DFT results

Pb3MgSe4 [R-3m, No. 166] (+1.5% axial strain along [1-100] at fixed cross-section) was studied in r²SCAN, where its hole conductivity effective mass (directional harmonic mean) equals 0.182 m_0, its strain energy equals 1.492 meV/atom and its uniaxial stress σ (positive in tension) equals 1.199 GPa.
Within HSE12s, Pd4Ni4Pt [I4/mmm] is found to have a calculated band gap E_g of 0.00 eV.
Within r²SCAN, Ta5Ge2C3 [R-3m, No. 166] is found to have a cell volume per atom of 13.5 Å³ per atom.
Hg5SeTe4 [I-4m2, No. 119] was studied in WC, where its calculated band gap E_g equals 0.00 eV.
orthorhombic MnCoSi [Pnma, No. 62] (biaxial ε_∥ = +1%, (001) plane) was studied in MS1, where its net magnetization equals 1.27 μB/atom.
SrV10O15 [Cmce, No. 64] was studied in GAM (remark: doubtful: the cell isn't fully relaxed), where its cell volume per atom equals 10.9 Å³ per atom. Experimentally, SrV10O15 (Cmce) has a volume of 10.29 Å³/atom (diffraction).
FeRh7 [I4/mmm, No. 139] was studied in PBEsol+SOC, where its net magnetization equals 0.35 μB/atom.
Within HSE06, Rb3SF [Pm-3m, No. 221] is found to have a cell volume per atom of 30.4 Å³ per atom.
SrAgCl6 [R-3m, No. 166] was studied in SevenNet-0 (machine-learned potential) (remark: without LO-TO splitting), where its highest optical phonon frequency at Γ equals 256 cm⁻¹.
C16H24Cl2N2O4 [P-1, No. 2] (biaxial ε_∥ = -2%, (001) plane) was studied in vdW-DF2, where its calculated direct band gap equals 1.616 eV.
Within PBEsol, CaIn2Te4 [I422, No. 97] (biaxial ε_∥ = -1.5%, (001) plane) is found to have a hole conductivity effective mass (directional harmonic mean) of 0.400 m_0, a strain energy of 3.069 meV/atom and a mean biaxial stress (tension positive) of -0.919 GPa.
Within PBEsol, silver orthoarsenate (Ag3AsO4) [P-43n, No. 218] is found to have a cell volume per atom of 14.1 Å³ per atom. Experimentally, Ag3AsO4 (P-43n) has a volume of 14.31 Å³/atom (diffraction).
Within optB88-vdW, 2H-niobium disulphide (ε_[11-20] = -2%, uniaxial) is found to have a cell volume per atom of 19.2 Å³ per atom.
Within r²SCAN, MgCdHfO4 [Imma, No. 74] is found to have a calculated band gap E_g of 3.27 eV.
C2H4N2NiO4 [P21/c, No. 14] was studied in HISS (remark: not the ground state; doubtful), where its hole conductivity effective mass (directional harmonic mean) equals 4.878 m_0.
InGa2Sc3N6 [Amm2, No. 38] was studied in PET-MAD-S 1.6 (machine-learned potential), where its cell volume per atom equals 12.8 Å³ per atom.
Hf3SnO8 [R-3m] was studied in r²SCAN, where its cell volume per atom equals 10.7 Å³ per atom.
Within PET-MAD-S 1.6+D3(BJ) (machine-learned potential), Mg2Hg4SSe5 [P3m1, No. 156] is found to have a C44 of 12.81 GPa, a Hill-averaged Poisson ratio of 0.366, an aggregate compressional wave velocity V_P of 3.290 km s⁻¹, a transverse elastic wave velocity in the polycrystal of 1.510 km s⁻¹ and a Θ_D (elastic) of 167.7 K.
Within TPSS, rubidium calcium hydride (RbCaH3) [Pm-3m, No. 221] (+2.4% biaxial (001) strain at constant perpendicular cell length) is found to have a conduction-band effective mass of 0.52 m_0.
Ni6Ag2SnPb11 [Pm] was studied in AM05, where its N(E) within ~0.4 eV of E_F equals 0.509 states/eV per atom.
LaAu2AlO4 [C2/m] was studied in evGW0@PBEsol, where its calculated band gap E_g equals 2.28 eV.
As [R-3m] was studied in HSE06+D3(BJ), where its calculated band gap E_g equals 0.00 eV. In experiments on As (grey amorphous), the band gap is 1.2 eV (300 K).
Within PET-OMat-S (machine-learned potential), Co3Sb [Pm-3m, No. 221] is found to have a softest optical mode frequency at q = 0 (negative if unstable) of 144.9 cm⁻¹.
ZnNbVO6 [Cm, No. 8] (ε_[100] = -1%, uniaxial) was studied in HSE06, where its longest O–neighbour distance in the first coordination sphere equals 2.055 Å and its average Poisson strain equals 0.315 %.